ZrSi (zirconium silicide) [Pm-3m, no. 221] was studied in revPBE, where its V/N equals 18.7 Å³/atom. When ZrSi (Cmcm) is measured, the volume is 17.49 Å³/atom (diffraction).
Within PBE, w-BAs is found to have a V/N of 14.0 Å³/atom. Measurements on BAs (F-43m) find a volume of 13.63 Å³/atom (diffraction).
Within MACE-MPA-0 (machine-learned potential), Ag6Al5GaO12 (silver aluminum gallium oxide) [P-31m, no. 162] is found to have a V/N of 11.7 Å³/atom.
InFeO3 (indium iron oxide) [R-3, no. 148] was studied in SevenNet-0 (machine-learned potential), where its V/N equals 11.9 Å³/atom. Measurements on InFeO3 (P63/mmc) find a volume of 11.67 Å³/atom (296 K, diffraction).
K3ClI2 [P-3m1] (-1.2% biaxial strain in the (11-20) plane) was studied in PBEsol, where its V/N equals 37.9 Å³/atom.
Within PBEsol, Ti2N2S [Cmc2_1, no. 36] (pressure: 8 GPa) is found to have a V/N of 14.1 Å³/atom.
hexagonal diamond Si [P6_3/mmc, no. 194] (+1.5% isotropic strain within the (0001) plane) was studied in optB86b-vdW, where its V/N equals 20.8 Å³/atom. Experimentally, unstrained Si (Fd-3m) has a volume of 20.02 Å³/atom (298 K, diffraction).
In2NAs [P3m1, no. 156] was studied in LDA, where its V/N equals 20.9 Å³/atom.
Within PBEsol, ZrAgZnC2 [I-4m2] (at 1.5 GPa) is found to have a V/N of 18.1 Å³/atom.
ordered Ga0.625Al0.375N [Cm, no. 8] (uniaxially strained by +0.75% along [001]) was studied in SevenNet-l3i5 (machine-learned potential), where its V/N equals 11.3 Å³/atom.
Within MACE-MPA-0 (machine-learned potential), Mg2Zn5O7 (magnesium zinc oxide) [R3m, no. 160] is found to have a V/N of 12.4 Å³/atom.
Within LDA, HfSSe [P-3m1, no. 164] (pressure: 8 GPa) is found to have a V/N of 19.2 Å³/atom.
HfGeSi4N8 [R3m] (-2% biaxial strain in the (10-10) plane) was studied in LDA, where its V/N equals 9.0 Å³/atom.
AgAl3 intermetallic [C2/m, no. 12] (initial space group P-1) was studied in EAM (force field), where its V/N equals 16.7 Å³/atom.
Within PBE, MgCr4S8 (magnesium chromium sulfide) [R3m, no. 160] (uniaxially strained by +3% along [11-20]) is found to have a V/N of 18.5 Å³/atom.
Within PET-OMAD-S (machine-learned potential), D019 Ti3Sn is found to have a V/N of 17.3 Å³/atom.
Within PBEsol, TiSiC2 [P6_3mc, no. 186] is found to have a V/N of 11.6 Å³/atom.
Within PBE, MgIn3 intermetallic [Pm-3m, no. 221] is found to have a V/N of 25.0 Å³/atom.
AlAs (aluminum arsenide) (+1.5% isotropic strain within the (001) plane) was studied in PBEsol, where its V/N equals 23.2 Å³/atom. Experiment gives unstrained AlAs (F-43m) a volume of 22.67 Å³/atom (diffraction).
WMo3Se8 [P-6m2] was studied in GFN1-xTB (tight binding) (remark: doubtful: it relaxed to a cell whose proportions differ from the given one's by over 8%), where its V/N equals 19.7 Å³/atom.
Pb2HgSe3 [Immm] was studied in PET-OMat-S (machine-learned potential), where its V/N equals 28.2 Å³/atom.
Within PBE, FeNi intermetallic [P3m1, no. 156] is found to have a V/N of 11.3 Å³/atom. When FeNi (P4/mmm) is measured, the volume is 11.49 Å³/atom (diffraction).
Within PBEsol, TaSbO5 [Pm, no. 6] is found to have a V/N of 13.8 Å³/atom.
Within PBEsol, Au2P3 (gold phosphide) [C2/m, no. 12] (uniaxially strained by +4.5% along [001]) is found to have a V/N of 18.8 Å³/atom. Measurements on unstrained Au2P3 (C2/m) find a volume of 18.77 Å³/atom (diffraction).
Within PBEsol, VO2(B) [C2/m] is found to have a V/N of 11.1 Å³/atom. Experimentally, it has a volume of 11.42 Å³/atom (diffraction).
ordered In0.75Ga0.25Se0.5S0.5 [P3m1, no. 156] (pressure: 3 GPa) was studied in PET-MAD-S 1.6+D3(BJ) (machine-learned potential), where its V/N equals 24.6 Å³/atom.
Within r2SCAN, SnGe2Si3N8 [C2] (-1.6% biaxial strain in the (001) plane) is found to have a V/N of 10.7 Å³/atom.
Within LDA, PbCaSn2O6 (lead calcium tin oxide) [P4/mmm, no. 123] is found to have a V/N of 12.9 Å³/atom.
quaternary Heusler CrFeCoGa [F-43m, no. 216] was studied in PBEsol (remark: doubtful), where its V/N equals 12.1 Å³/atom.
Within PBEsol, AgCuPt intermetallic [P3m1, no. 156] is found to have a V/N of 14.4 Å³/atom.
Within rigid-ion Morse (force field), MgGeO3 [R32, no. 155] (+1.6% isotropic strain within the (11-20) plane) is found to have a V/N of 10.0 Å³/atom. Experimentally, unstrained MgGeO3 (C2/c) has a volume of 10.88 Å³/atom (293 K, diffraction).
Within CHGNet 0.3.0+D3(BJ) (machine-learned potential), ordered Cd0.4Zn0.6O [R3m, no. 160] (-1.5% isotropic strain within the (10-10) plane) is found to have a V/N of 13.7 Å³/atom.